Within GGA-PBEsol, the Au-Ag-Zn compound Au8AgZn6 (R-3) is found to have a density of states within about 0.4 eV of the Fermi energy of 0.284 states/eV per atom, an arithmetic mean of the Voigt and Reuss shear moduli of 27.42 GPa, a Young's modulus (Voigt–Reuss–Hill average) of 76.11 GPa, an elastic stiffness constant C11 of 143.9 GPa, an elastic stiffness constant C12 of 84.56 GPa and an elastic stiffness constant C13 of 94.06 GPa.
Experiment gives GeO2 (P42/mnm) a band gap of 4.68 eV (rutile, 10 K, optical absorption). rutile GeO2 (P42/mnm) was studied in HISS, where its calculated widest band gap in the vicinity of the Fermi level equals 4.990 eV and its calculated energy gap between occupied and unoccupied states equals 4.990 eV.
the Mg-Cu-Zn compound Mg5Cu4Zn (P4/mmm) was studied in r²SCAN, where its density of states within about 0.2 eV of the Fermi energy equals 0.298 states/eV per atom.
Au substituting for Zn (site 5 of 5) in CdZn5Se4Te2 (Cm) (1 in 15) was studied in PBEsol+D3(BJ) (remark: doubtful: it includes the strain energy of another functional's geometry), where its substitution energy E_sub equals 2.10 eV.